{"compound": "In1 N2 Sc1", "space_group": "R-3m", "method": "PBE", "elastic modulus C13 [GPa]": 86.54, "elastic modulus C33 [GPa]": 353.2, "elastic modulus C44 [GPa]": 92.92}
{"compound": "diamond (C)", "expt.": "bulk modulus 442 GPa (diamond, isothermal)", "method": "r2SCAN+rVV10", "bulk modulus B [GPa]": 455}
{"compound": "Bi1 Sb1 Se1 Te2", "space_group": "R3m", "system": "+0.75% (0001) biaxial strain", "method": "PBE+D3(BJ)", "lowest zone-center optical phonon frequency (negative if imaginary) [cm⁻¹]": 45.25}
{"compound": "1T-TaSe2", "system": "-4.5% (0001) biaxial strain", "expt.": "unstrained TaSe2 (P63/mmc): volume 21.75 Å³/atom (diffraction)", "method": "PBE+D3(BJ)", "average volume per atom [Å3/atom]": 20}
{"compound": "C2 Ta2 Ti1", "space_group": "R-3m", "system": "in the unit cell of Ta2VC2", "method": "PBEsol", "average nearest-neighbor distance [Å]": 2.130, "mean distance between the titanium site and the 6 closest atoms [Å]": 2.155}
{"compound": "C2 Si1 Ta1", "space_group": "P63mc", "method": "PBEsol", "average volume per atom [Å3/atom]": 12}
{"compound": "Ba", "space_group": "Im-3m", "expt.": "shear modulus 4.84 GPa, Young's modulus 12.7 GPa (293 K, low reliability), C11 12.6 GPa (single crystal), C12 8 GPa (single crystal)", "method": "PBE", "electronic DOS in a window of about ±0.2 eV centered on the Fermi energy [states/eV per atom]": 1.282, "Fermi velocity averaged over the Fermi surface [10⁵ m/s]": 3.441, "modulus of rigidity (Hill average) [GPa]": 5.76, "VRH Young's modulus [GPa]": 14.19, "elastic modulus C11 [GPa]": 11.94, "elastic modulus C12 [GPa]": 7.28}
{"compound": "anti-ReO3 Cu3N", "system": "uniaxial strain ε = -3.6% along [001]", "expt.": "unstrained Cu3N (Pm-3m): volume 13.87 Å³/atom (diffraction)", "method": "PBEsol+U", "average volume per atom [Å3/atom]": 13}